According to HSE06, α-quartz beryllium difluoride has a volume of 12 Å³ per atom. As measured, it has a volume of 11.21 Å³/atom (100 K, diffraction).
According to r2SCAN, Co3Ni2Pt in C2/m has a volume of 12 Å³ per atom.
At the r2SCAN level, Th3CdN in Pm-3m shows a volume of 25 Å³ per atom.
According to HSE06, Ba5Lu2Hf5O18 in Pm has a volume of 14 Å³ per atom.
At the r2SCAN level, Tl2CuF4 in P2_1/c shows a volume of 18 Å³ per atom.
At the r2SCAN level, Li4GeS4 in P42/nmc shows a volume of 20 Å³ per atom. Experiment gives Li4GeS4 (Pnma) a volume of 18.59 Å³/atom (diffraction).
At the r2SCAN level, Y2NiVO6 in P21/c shows a volume of 11 Å³ per atom.
According to r2SCAN, GdPt5 in F-43m has a volume of 18 Å³ per atom.
According to r²SCAN+rVV10, Ta3Se2 in P-3m1 has a volume of 20 Å³ per atom.
At the r²SCAN+U+rVV10 level, dimolybdenum trioxide in R-3c shows a volume of 12 Å³ per atom.
According to r2SCAN, KNaO in P4/nmm has a volume of 16 Å³ per atom.
At the r2SCAN level, Zr4Ir2N in Fd-3m shows a volume of 17 Å³ per atom.
According to r2SCAN, KCo2Se2 in I4/mmm has a volume of 21 Å³ per atom.
At the r2SCAN level, HfCoInAl4 in P4/mmm shows a volume of 17 Å³ per atom.
At the PBE level, MgNiBN in P4/nmm shows a volume of 10 Å³ per atom.
At the r2SCAN level, Sc2Ni2Si in Cmce shows a volume of 15 Å³ per atom.
At the r2SCAN level, LaMnSi3 in I4mm shows a volume of 18 Å³ per atom.
At the PBE level, kappa-carbide Fe3AlC shows a volume of 11 Å³ per atom.
According to r2SCAN, Eu2Co3RuP4 in C222 has a volume of 16 Å³ per atom.
According to r²SCAN+U+rVV10, RbNiWCl6 in P312 has a volume of 28 Å³ per atom.
At the HSEsol level, ordered CdBr0.75Cl1.25 in P-3m1 shows a volume of 28 Å³ per atom.
According to r²SCAN+U, Ti2VO5 in Cmcm has a volume of 12 Å³ per atom.
At the r2SCAN level, AgAu in I4_1/amd shows a volume of 17 Å³ per atom.
According to r2SCAN, dysprosium oxide chloride in P4/nmm has a volume of 17 Å³ per atom.